First-principles data

Within LDA (VWN), the (010) face of HfTiGe$_2$ in P2$_1$/m (11.4 Å thick film) (remark: doubtful: it includes the strain energy of another functional's geometry) is found to have a surface energy γ of 1.87 J/m². A sheet of Al2SeS in P63mc (2 layers) was studied in PBE+D3, where its hole eff. mass (directional harmonic avg.) equals 3.735 mₑ. Within PBE+D3, V$_{\mathrm{O}}^{0}$ in MgSiO$_3$ ilmenite (40 atoms per supercell) is found to have a computed widest gap in the density of states around E$_F$ of 4.079 eV and a computed energy of the lowest unoccupied state relative to the highest occupied state of 4.079 eV. When undoped MgSiO3 (enstatite, Pbca) is measured, the band gap is 8.8 eV (300 K, normal-incidence specular reflectance). Within PBEsol, SiGe$_3$N$_4$O$_2$ in P1 (remark: doubtful) is found to have a hole eff. mass (directional harmonic avg.) of 2.495 mₑ. Within PBE, Bi$_{\mathrm{S}}$ (next to 6 Pb) in Pb$_2$SnS$_2$Te in P3m1 (1-in-8 replacement) is found to have an a-axis length of 4.333 Å, a c-axis length of 10.98 Å, an average of the 6 shortest interatomic distances from the doping site of 3.159 Å and a change in average atomic volume of 2.215 %. The (101) surface of tetragonal BaFe2As2 in I4/mmm (3.8 Å film) was studied in PBEsol (remark: doubtful), where its WF equals 4.28 eV. As measured, BaFe2As2 (122-type iron arsenide, I4/mmm) has a work function of 1.8 eV ((001) face, photoemission spectroscopy). The (110) face of HfGeTe$_4$ in Cmc2$_1$ (7.7 Å thick film) was studied in vdW-DF-cx, where its electron affinity χ equals 4.30 eV. Within vdW-DF-C09, a two-dimensional (2D) nanosheet of AlVSe$_2$Te$_2$ in Pm (1 monolayer) (remark: doubtful) is found to have a WF of 5.23 eV. Within PET-OMat-S (machine-learned potential), the (11-20) surface of CuPt-ordered GaAlAs2 in R3m (8.1 Å film) is found to have a surface energy γ of 0.63 J/m². ScVBr6 in P-31m was studied in r2SCAN, where its maximum atom-resolved spin moment equals 1.861 Bohr magnetons. MgGeAs2 in Pna21 was studied in PBE+D3(BJ), where its computed band gap equals 0.77 eV. Within PET-MAD-S 1.6 (machine-learned potential), the (10-10) face of IrPt in R-3m (6.3 Å thick film) is found to have a surface energy γ of 2.20 J/m². LiZn$_3$ in P6$_3$/mmc was studied in r2SCAN, where its a-axis length equals 5.435 Å, its c-axis length equals 4.312 Å, its density ρ equals 6.114 g/cm3, its nearest-neighbor distance averaged over all atoms equals 2.663 Å and its min. internuclear distance equals 2.663 Å. Within LDA, the (11-20) face of WC-type NbN (5.9 Å thick film) is found to have a density of states within about 0.2 eV of the Fermi energy of 0.651 states/eV per atom. Within PBEsol+D3(BJ), the (11-20) face of Ga$_3$NAs$_2$ in P3m1 (7.5 Å thick film) (remark: doubtful: it includes the strain energy of another functional's geometry) is found to have a surface energy γ of 0.63 J/m². Within rVV10, V$_{\mathrm{Pb}}^{0}$ in rucklidgeite (PbBi$_2$Te$_4$) (28 atoms per supercell) is found to have an avg. 1NN radial relaxation around the defect (+ outward, − inward) of -0.059 Å and a greatest distance moved by any host atom of 0.291 Å.